{"compound": "ScGaAlN₃", "space_group": "I4mm, No. 107", "system": "S_N center (next to 1 Al, 1 Ga and 4 Sc), 6.67% S doping, -2% biaxial strain in the (001) plane", "method": "PBEsol", "lattice constant a [Å]": 2.987, "lattice constant c [Å]": 13.57, "mean distance from the doped site to its 6 nearest neighbours [Å]": 2.354, "change in volume per atom [%]": 5.587}
{"compound": "In2Ga2AsSb3", "space_group": "Amm2", "method": "PBEsol", "lattice constant a [Å]": 4.373, "lattice constant b [Å]": 8.804, "lattice constant c [Å]": 12.46, "density [g/cm³]": 5.605, "mean distance to the nearest neighbour [Å]": 2.621, "mean distance from Ga to its 4 nearest neighbours [Å]": 2.629}
{"compound": "ZrMoSe₂Te₂", "space_group": "P3m1, No. 156", "system": "Bi_Se center (next to 3 Zr), substitution level 1/8", "method": "rev-vdW-DF2", "lattice constant a [Å]": 3.529, "lattice constant c [Å]": 13.97, "mean distance from the doped site to its 3 nearest neighbours [Å]": 3.039, "change in volume per atom [%]": 0.468}
{"compound": "beta-Ga₂O₃", "space_group": "C2/m, No. 12", "method": "PBEsol", "lattice constant a [Å]": 12.28, "lattice constant b [Å]": 3.050, "lattice constant c [Å]": 5.814, "β of the conventional cell [°]": 103.7, "lab value": "a = 4.982, c = 13.433 Å (298 K, on the paper's own axes)"}
{"compound": "Ge2N2O", "space_group": "Cmc21", "method": "PBE", "lattice constant a [Å]": 9.435, "lattice constant b [Å]": 5.843, "lattice constant c [Å]": 5.183, "density [g/cm³]": 4.400, "mean distance to the nearest neighbour [Å]": 1.805, "shortest distance between two atoms [Å]": 1.781, "lab value": "a = 9.312, b = 5.755, c = 5.105 Å (diffraction, on the paper's own axes)"}
{"compound": "ordered BiSbSe₁.₅Te₁.₅", "space_group": "R3m, No. 160", "method": "r²SCAN+D3(BJ)", "lattice constant a [Å]": 4.209, "lattice constant c [Å]": 60.34}
{"compound": "Ga₂AlN₃", "space_group": "Imm2, No. 44", "method": "PBE", "lattice constant a [Å]": 3.183, "lattice constant b [Å]": 9.548, "lattice constant c [Å]": 4.495, "density [g/cm³]": 5.068, "mean distance to the nearest neighbour [Å]": 1.924, "shortest distance between two atoms [Å]": 1.899}
{"compound": "NaBiTe₂", "space_group": "R3m, No. 160", "system": "Mg_Na center, doped with 25% magnesium", "method": "PBEsol", "lattice constant a [Å]": 5.115, "lattice constant c [Å]": 19.53, "mean distance from the doped site to its 4 nearest neighbours [Å]": 2.794, "change in volume per atom [%]": -7.485}
{"compound": "ScAl₂Ga₃As₆", "space_group": "P31m, No. 157", "method": "PBEsol", "lattice constant a [Å]": 7.064, "lattice constant c [Å]": 6.626}
{"compound": "ZrCuSiAs", "space_group": "P4/nmm, No. 129", "system": "Sn_As center, substitution level 1/8", "method": "r2SCAN", "lattice constant a [Å]": 3.680, "lattice constant c [Å]": 9.682, "mean distance from the doped site to its 8 nearest neighbours [Å]": 2.722, "change in volume per atom [%]": 1.301}
{"compound": "MgAl", "space_group": "P2/m, No. 10", "method": "PBEsol", "lattice constant a [Å]": 5.117, "lattice constant b [Å]": 2.979, "lattice constant c [Å]": 7.686, "β of the conventional cell [°]": 99.21}
{"compound": "ordered W₀.₅Mo₀.₅Al₅", "space_group": "P312, No. 149", "system": "Pb_Al center (site 3 of 5), substitution level 1/30", "method": "LDA", "lattice constant a [Å]": 4.890, "lattice constant c [Å]": 8.803, "mean distance from the doped site to its 12 nearest neighbours [Å]": 2.854, "change in volume per atom [%]": 2.048}